First-principles data

Hg3S2Se (Cc, #9), (010) face, thickness t = 6.3 Å | HISS | ionization potential: 6.3 eV
SnPbS2 (C2/m, #12), (010) face, thickness t = 6.2 Å | GGA-PBEsol | ionization potential: 4.1 eV
ordered MoS1.5Te0.5 (P2/m, #10), 2D slab, N = 2 layers | N12-SX | ionization potential: 4.6 eV
CrGe2F6 (P-1, #2), 2D slab, 1-layer | HSE06+SOC | ionization potential: 5.5 eV
Cu2LiKBr4 (I222, #23), (001) face, thickness t = 8.3 Å | HSE12s | ionization potential: 6.7 eV
ordered Rb0.4Na0.6Br (C2/m, #12), (010) face, thickness t = 4.5 Å | DFT-LDA | ionization potential: 5.7 eV
SnO2 (Fd-3m, #227), (001) face, thickness t = 4.5 Å | r²SCAN | ionization potential: 6.6 eV; vs experiment: SnO2 (rutile, P42/mnm): ionisation energy = 8.5 eV
ZnTeMoO6 (P21212), sheet, 2 layers | DFT-LDA | ionization potential: 8.1 eV
InBSb2 (P3m1, #156), (11-20) face, thickness t = 6.1 Å | r²SCAN | ionization potential: 4.0 eV
SnZrTe4 (Cmc2_1, #36), 2D slab, 1-layer | MS-B86bl | ionization potential: 4.6 eV
MoSeTe, 2D slab | GGA-PBEsol | ionization potential: 5.0 eV
Al2GaIn2As5 (Imm2, #44), (010) face, thickness t = 6.2 Å | HISS+SOC | ionization potential: 5.6 eV
KLi2Sb (Pmmn), (010) surface, 14.0 Å film | r²SCAN | ionization potential: 3.1 eV
MgTi3O6, (11-20) film, about 8 Å thick (on the ordered crystal's own axes), with Se for the outermost O | r²SCAN | ionization potential: 5.3 eV
RuCs4O4 (I4/m, #87), (100) face, thickness t = 17.0 Å | r²SCAN (remark: not the ground state) | ionization potential: 1.5 eV
SnZrS2Se2 (Pmn2_1, #31), 2D slab, N = 2 layers | GGA-PBEsol | ionization potential: 6.2 eV